DFT results

monoclinic FeYGe₂ in #11 by DFT (r2SCAN) → volume 18.3 Å^3/atom
triclinic RuP₃ in #2 by DFT (r2SCAN) → volume 15.5 Å^3/atom
tetragonal Pt₂Mg₄As in #123, no spin by DFT (r2SCAN) → volume 18.1 Å^3/atom
tetragonal AgTl₂LiTe₂ in #115 by r²SCAN+rVV10 → volume 28.6 Å^3/atom
hexagonal Ga₃Rh₂La in #191 by DFT (r2SCAN) → volume 17.8 Å^3/atom
AgRuF7 in P21/m by r²SCAN+rVV10 → volume 14.6 Å^3/atom; vs lab value: AgRuF7 (P21/c): volume 14.41 Å³/atom (diffraction)
RbAuBr3 in C2/m by r²SCAN+rVV10 → volume 32.6 Å^3/atom; vs lab value: volume 33.93 Å³/atom (diffraction)
monoclinic Au₇Cu in #12 by DFT (r2SCAN) → volume 17.1 Å^3/atom
tetragonal Sn₂ThTe₄ in #122 by r²SCAN+rVV10 → volume 31.9 Å^3/atom
tetragonal SrTl₂P₄O₁₂ in #82 by DFT (r2SCAN) → volume 15.5 Å^3/atom
orthorhombic NiN₂H₆Cl₂ in #44 by r²SCAN+rVV10 → volume 11.9 Å^3/atom
orthorhombic SrBaI₃ in #36 by r²SCAN+rVV10 → volume 41.8 Å^3/atom
monoclinic Pd₃Sr₂O₈ in #12 by DFT (PBE) → volume 14.2 Å^3/atom
orthorhombic CeLa₂O₅ in #55 by DFT (r2SCAN) → volume 14.6 Å^3/atom
tetragonal Zn₂CuTi₆ in #139 by DFT (PBEsol) → volume 15.4 Å^3/atom
cubic MgI₂ in #205 by r²SCAN+rVV10 → volume 32.0 Å^3/atom; vs lab value: MgI2 (P-3m1): volume 34.18 Å³/atom (150 K, diffraction)